Computed values

We ran MACE-MPA-0+D3(BJ) (machine-learned potential) on AlAsO4 in P3121 and found that its volume is 14 Å³/atom. In the lab, it shows a volume of 13.61 Å³/atom (173 K, diffraction).
We ran PBEsol on HfNbTi$_{2}$O$_{8}$ in #89 (biaxially strained by -0.8% in the (100) plane) and found that its largest spin moment on one atom is 0.540 μB.
We ran PBE on ilmenite-type magnesium metastannate and found that its hole mass (harmonic mean over directions) is 1.906 m_e.
When Ba$_{6}$GeN$_{2}$Te in #187 ((0001) biaxial strain, ε$_{∥}$ = +1%, ε$_{⊥}$ = 0) is calculated with HSE06@PBE, the theoretical smallest direct gap is 0.762 eV.
We ran GFN1-xTB (tight binding) on SnSi3Ge4 in P3m1 (-1% biaxial strain in the (11-20) plane) and found that its volume is 24 Å³/atom.
We ran SevenNet-l3i5+D3(BJ) (machine-learned potential) on ordered Mg$_{0.75}$Zn$_{0.25}$O in #187 and found that its volume is 11 Å³/atom.
We ran r2SCAN on Rb$_{2}$V$_{2}$O$_{3}$F$_{2}$ in #12 and found that its largest spin moment on one atom is 1.750 μB.
When Ba$_{3}$Ti$_{2}$SnO$_{9}$ in #65 (biaxially strained by -1% in the (001) plane) is calculated with MACE-MPA-0 (machine-learned potential), the volume is 13 Å³/atom.
We ran WC on HfVMn in #74 (uniaxially strained by -2% along [001]) and found that its volume is 15 Å³/atom.
When CsHgAs3O6 in R3 (-1% biaxial strain in the (0001) plane) is calculated with r2SCAN, the lattice constant a is 9.704 Å, the lattice constant c is 7.992 Å, the density is 5.001 g/cm³, the mean distance to the nearest neighbour is 1.905 Å, the shortest distance from O to its first shell of neighbours is 1.679 Å and the longest distance from O to its first shell of neighbours is 1.823 Å.
When fluorite-type cobalt disilicide in #225 ((001) biaxial strain, ε$_{∥}$ = +1.6%, ε$_{⊥}$ = 0) is calculated with PET-MAD-S 1.6 (machine-learned potential), the lowest optical phonon at the zone centre (negative if imaginary) is 276.6 cm⁻¹.
We ran SevenNet-0 (machine-learned potential) on Sr$_{2}$CaZr$_{2}$O$_{7}$ in #107 (remark: without LO-TO splitting) and found that its top optical phonon is 738 cm-1.
When Zr$_{2}$PO in #166 (under 7.5 GPa pressure) is calculated with LDA (remark: doubtful: the average over energy may be far from the value at the Fermi level itself, and can even change the other way), the density of states within about 0.2 eV of the Fermi level is 0.510 states/eV per atom.
We ran PET-MAD-S 1.6 (machine-learned potential) on Ta$_{5}$NbC$_{6}$ in #47 (biaxially strained by -1.5% in the (001) plane) and found that its energy relative to the unstrained cell is 7.347 meV/atom and its mean in-plane stress, positive in tension is -7.288 GPa.
When hexagonal iron monogermanide (nonmagnetic calculation) is calculated with r2SCAN (remark: doubtful: it includes the strain energy of another functional's geometry), the energy relative to the ferromagnetic start is 580.3 meV per Fe atom.
When CaNi2F8 in I422 is calculated with PBE+U, the theoretical gap between filled and empty bands at the mesh's k-points, which can be wider than the band gap (0 if under 0.1 eV) is 1.73 eV.